DFT results

With DFT (PBEsol), we obtain for Ti₄MoN₅ (space group C2/m, #12) (-1% isotropic strain within the (001) plane) an average DOS within approximately ±0.2 eV of the Fermi level of 0.370 states/eV per atom, an elastic strain energy of 3.634 meV atom⁻¹ and a half-trace of the in-plane stress tensor (compression negative) of -6.302 GPa.

Calculations on barium aluminum tantalate (space group P4/mmm, #123) (+2% isotropic strain within the (001) plane) with HSE06@PBE yield a calculated E_g of 2.71 eV.

Experiment gives W (Im-3m) a volume of 15.85 Å³/atom (298 K, diffraction). Calculations on wolfram (space group Im3̄m, #229) with LAK yield a volume of 16.2 Å³/atom.

With PBE+D3(BJ), we obtain for ordered CdS₀.₅Se₀.₅ (space group R3m, #160) (+3% isotropic strain within the (0001) plane) an elastic strain energy of 12.58 meV atom⁻¹ and a half-trace of the in-plane stress tensor (compression negative) of 2.480 GPa.

With PBE+rVV10L, we obtain for PbGeTi2O6 (space group I4mm) (-1% biaxial strain in the (001) plane) (remark: doubtful) an average electron effective mass of 1.27 m₀.

Calculations on GeSiN₂O (space group P2₁, #4) (-2% isotropic strain within the (100) plane) with DFT (PBE) yield an ε_⊥ (normal to the (100) plane) of 1.074 %.

With SevenNet-l3i5 (machine-learned potential), we obtain for Li₂AgHF₂ (space group P3̄m1, #164) (-1.5% isotropic strain within the (0001) plane) a volume of 10.5 Å³/atom.

Calculations on AlBN₂ (space group P3m1, #156) with HSEsol yield a calculated E_g of 2.98 eV.